Computed values

## C₁₀H₄Cl₂N₄S₄ (No. 14)
rVV10 results
volume: 13.8 Å³/atom
measured: volume = 14.43 Å³/atom (293 K, diffraction)

## Ru3NiAl4 (Cmmm), +0.8% uniaxial strain along [001]
DFT (r2SCAN) results
volume: 13.0 Å³/atom